Calculated properties

[HSE06] AgZnGaSe3 (silver zinc gallium selenide) (Cm): theoretical minimum vertical gap between the valence and conduction bands = 1.10 eV, bandgap calculated with spin–orbit coupling (SOC) = 1.05 eV, ρ = 5.42 g/cm^3, signed distance to the hull of all other phases (positive above) = 21 meV/atom
[r2SCAN] La2ThO4Te (P4/mmm): shear modulus G = 50 GPa, elastic modulus = 129 GPa
[r2SCANh] NiGa15Si8Te8 (C2): volume = 25.1 A^3/atom
[r2SCAN+rVV10] La2GaSb4 (lanthanum gallium antimonide) (P-4m2) (remark: another defect is cheaper): lowest formation energy of an A_B + B_A antisite defect pair = 1.97 eV
[the study of doping limits (r2SCAN+rVV10, against HSE06's band edges)] Tl2SiS3 (P-1): VBM-referenced Fermi energy at the hole-doping limit = -0.05 eV
[r2SCAN] MgNb2O6 (Pbcn): ρ = 4.98 g/cm^3, signed distance to the hull of all other phases (positive above) = -57 meV/atom, E_coh = 6.51 eV atom⁻¹ [expt.: density 5.04 g/cm³ (columbite)]
[r2SCAN+rVV10] ScGeTe3 (R-3): net magnetization = 0.00 μ_B/atom
[r2SCAN+rVV10] cadmium cyanamide (R-3m) (remark: no self-trapped carrier was found): E_ST (hole) = 0.00 eV
[r2SCAN] Zr5C4 (zirconium carbide) (R-3m): volume = 14.6 A^3/atom
[r2SCAN] Mg8Hg3ZrS12 (magnesium mercury zirconium sulfide) (P1): formation enthalpy = -1.23 eV atom⁻¹
[r2SCAN] Zr4N3 (C2/m), interstitial Co: binding energy (BE) of one additional Co atom = -1.86 eV, V(host + one Co atom) − V(host) = 10.8 Å3, change in total magnetization of the cell upon insertion of one Co atom = 0.00 μB
[r2SCAN] AgCuCdSiS4 (Pc), neutral sulfur vacancy defect, at the S-rich extreme: formation enthalpy = 2.53 eV
[r2SCAN] sodium aluminium sulfate (C2/m): theoretical E_gap = 6.64 eV
[r2SCAN] NiV15Si8O56 (R3): formation enthalpy = -2.47 eV atom⁻¹
[r2SCAN+rVV10] Y4SbS2 (Cmcm), (012) slab: E_vac − E_F = 3.59 eV
[r2SCAN+rVV10] MgGe2O5 (P-1): elongation of the Wulff polyhedron = 1.17, flatness of the Wulff construction = 1.27, Wulff area fraction of the main facet family = 22 %, average surface energy γ_avg of the Wulff particle = 1.44 J m-2, E_f of a 5 nm nanoparticle = -2.066 eV atom⁻¹, Wadell sphericity of the Wulff polyhedron = 0.907
[r2SCAN] CoZr15O32 (cobalt zirconium oxide) (P1), (110) slab: surface energy γ = 1.37 J m-2
[r2SCAN] ZrFe2Si2 (zirconium iron silicide) (I4/mmm), (116) slab: surface energy γ = 1.98 J m-2
[r2SCAN] Ti-In compound Ti13In3 (Amm2) (remark: the magnetic order is undecided): net magnetization = 0.09 μ_B/atom
[r2SCAN] CaAgAsO4 (Pnma), neutral O vacancy, O-rich: formation enthalpy = 2.47 eV
[PBEsol] Cr3Si-type Mo3Sn, (310) slab: E_vac − E_F = 4.35 eV
[r2SCAN] ordered PbHf0.4Ti0.6O3 (Pmm2): formation enthalpy = -2.62 eV atom⁻¹
[r2SCAN] 3C-elemental silver: incompressibility = 103 GPa [expt.: bulk modulus 100.7 GPa (fcc)]
[r2SCAN+rVV10] spinel Lu2CdSe4, neutral cadmium vacancy defect, at the Cd-rich extreme: formation enthalpy = 3.42 eV
[r2SCAN] anti-K2NiF4-type Sr4P2O: volume = 26.4 A^3/atom
[r2SCAN] EuLu2O4 (europium lutetium oxide) (Pnma): shear modulus G = 76 GPa, elastic modulus = 192 GPa
[r2SCAN] Fe-Rh-Pt-Cu compound Fe2RhPt4Cu (P4mm), (103) slab: surface energy γ = 1.96 J m-2
[derived from HSE06, and from the study of self-trapping (r2SCAN, with the carrier's self-interaction removed), with any spin-orbit correction] calcio-olivine (C2S): theoretical band gap (including any spin-orbit correction) minus the self-trapped hole level depth = 3.78 eV
[r2SCAN] B2 scandium antimonide: formation enthalpy = -0.67 eV atom⁻¹ [expt.: ScSb (Fm-3m): formation enthalpy -224 kJ/mol (298 K, direct synthesis calorimetry)]
[r2SCAN] Hf4ON (P21/c), (11-1) surface: E_vac − E_F = 3.52 eV
[r2SCAN] Pt-Cu compound Pt5Cu4 (I4/mmm): elongation of the Wulff polyhedron = 1.02, flatness of the Wulff construction = 1, average surface energy γ_avg of the Wulff particle = 1.706 J m-2, E_f of a 5 nm nanoparticle = 0.071 eV atom⁻¹, Wadell sphericity of the Wulff polyhedron = 0.93
[r2SCAN] HoSc2Fe9 (R-3m), (10-11) surface: E_vac − E_F = 3.34 eV